{"formula": "Co1 Ru1 Ta1", "sg": "P63/mmc", "case": "at a pressure of 6 GPa", "xc": "HSE06 hybrid DFT", "volume per atom [Å^3/atom]": 13.2}
{"formula": "Hg4 Mg2 S3 Se3", "sg": "P1", "xc": "HSE06 hybrid DFT", "volume per atom [Å^3/atom]": 26.5}
{"formula": "orthorhombic NiGe", "sg": "Pnma", "case": "-3% biaxial strain in the (001) plane", "xc": "r2SCAN meta-GGA", "volume per atom [Å^3/atom]": 13.0, "expt.": "unstrained NiGe (Pnma): volume = 13.40 Å³/atom (diffraction)"}
{"formula": "Cs2PbCl2At2", "sg": "I4/mmm", "case": "at 1.5 GPa", "xc": "DFT-LDA", "volume per atom [Å^3/atom]": 38.4}
{"formula": "Al2 In2 N3 P1", "sg": "Cm", "xc": "DFT (PBEsol)", "volume per atom [Å^3/atom]": 15.0}
{"formula": "Ag1 Cu1 Mg1", "sg": "P4/nmm", "xc": "PET-MAD-S 1.6 (machine-learned potential)", "volume per atom [Å^3/atom]": 15.8}
{"formula": "ordered HfS1.5Te0.5", "sg": "P3m1", "xc": "r2SCAN+rVV10", "volume per atom [Å^3/atom]": 24.7}
{"formula": "Ti2NbSb", "sg": "P4/mmm", "xc": "optB88-vdW", "volume per atom [Å^3/atom]": 18.4}